First-principles data

At the PET-OMat-S (machine-learned potential) level, NbPd4 in #87 shows a C44 of 95.00 GPa, an isotropic Poisson ratio (VRH) of 0.346, a longitudinal sound speed in the polycrystalline material of 4.956 km s⁻¹, a speed of sound (shear waves, polycrystal) of 2.406 km s⁻¹ and a Debye temperature from elastic constants of 321.9 K.
At the rSCAN level, TaCu2 in #139 (remark: doubtful: it includes the strain energy of another functional's geometry) shows a formation enthalpy of 0.11 eV/atom.
According to HISS+SOC, SnSi2Ge3 in #156 has a mean atomic volume of 23.2 Å3/atom.
According to r2SCAN-L, Ta2Co in #140 has a theoretical bandgap of 0.00 eV. In the lab, it shows a band gap of 0 eV (C16, a metal, no gap).
According to AM05, Sr2YScPt4Zn2 in #21 has a D(E) averaged from about 0.2 eV below to about 0.2 eV above E_F of 0.478 states/eV per atom.
At the r²SCAN level, B1 indium phosphide (-0.5% biaxial strain parallel to (110)) shows a minimum optical phonon frequency ω_min at the Γ point (imaginary modes negative) of 157.6 cm⁻¹.
At the HSE level, La6Al2O in #225 shows a D(E) averaged from about 0.2 eV below to about 0.2 eV above E_F of 0.667 states/eV per atom, a G_Hill of 27.35 GPa, a Young's modulus E in the Hill approximation of 68.19 GPa, a C11 of 83.81 GPa, a C12 of 25.37 GPa and a C44 of 26.17 GPa.
At the r²SCAN level, In2AlGaTe4 in P1 shows a speed of sound (shear waves, polycrystal) of 1.441 km s⁻¹ and a Debye temperature from elastic constants of 148.6 K.
According to rev-vdW-DF2, 2H-silicon carbide in #186 (+1.5% shear, axes [1-100] and [11-20]) has a strain energy E_s of 1.445 meV/atom and a tangential stress of 2.962 GPa.
According to PET-OMAD-S (machine-learned potential), Mg2ZnN2 in #139 (-1% [100] uniaxial strain) has a mean atomic volume of 11.8 Å3/atom.
At the r2SCANh level, AgAuS in #11 (+2% biaxial strain parallel to (100)) shows a theoretical minimum direct band gap of 0.809 eV.
At the DFT-LDA level, lithium hydrogen selenide (LiHSe) in #160 shows a formation enthalpy of -0.63 eV/atom.
According to MACE-MPA-0 (machine-learned potential), bismuth oxytelluride (Bi2O2Te) in #139 has a minimum optical phonon frequency ω_min at the Γ point (imaginary modes negative) of 34.69 cm⁻¹.
At the GGA-PBEsol level, KPbIrH6 in #156 shows a theoretical bandgap of 1.79 eV.
At the HSE level, Ba3Ti2S7 in #139 (at 2 GPa) shows a mean atomic volume of 23.3 Å3/atom.
At the HSE06+D3(BJ) level, C2F4S2 in #14 (remark: doubtful: it relaxed to a cell whose proportions differ from the given one's by over 8%; without LO-TO splitting) shows a highest-frequency Γ mode without LO–TO splitting of 1181 cm⁻¹.
According to HSE06+D3, GaPSe4 in #112 (at 0.5 GPa) has a theoretical minimum direct band gap of 2.658 eV.
At the GGA-PBEsol level, Cu2PSe4 in I-42m shows a formation enthalpy of -0.11 eV/atom.
According to rev-vdW-DF2, titanium monotelluride (TiTe) in #109 has a minimum optical phonon frequency ω_min at the Γ point (imaginary modes negative) of 110.6 cm⁻¹.
At the GGA-PBEsol level, MoN2 in P-6m2 (-1% biaxial strain in the (0001) plane) shows a strain energy E_s of 4.145 meV/atom and an average of the two in-plane principal stresses (tension taken as positive) of -6.860 GPa.
At the r²SCAN level, Li2AgPSe2S2 in #42 shows a mean nearest-neighbour (NN) separation for selenium of 2.215 Å.
According to HSE06+D3(BJ), ZrPt2S2Se4 in #8 has a theoretical bandgap of 1.19 eV.
At the GGA-PBEsol level, La2Ru4SiGe3N2 in #38 shows a formation enthalpy of -0.59 eV/atom.
According to HSE, chalcopyrite CuBS2 (+2% biaxial strain parallel to (110)) has a theoretical minimum direct band gap of 2.902 eV. Experimentally, unstrained CuBS2 (I-42d) has a band gap of 3.61 eV (powder, UV-Vis diffuse reflectance).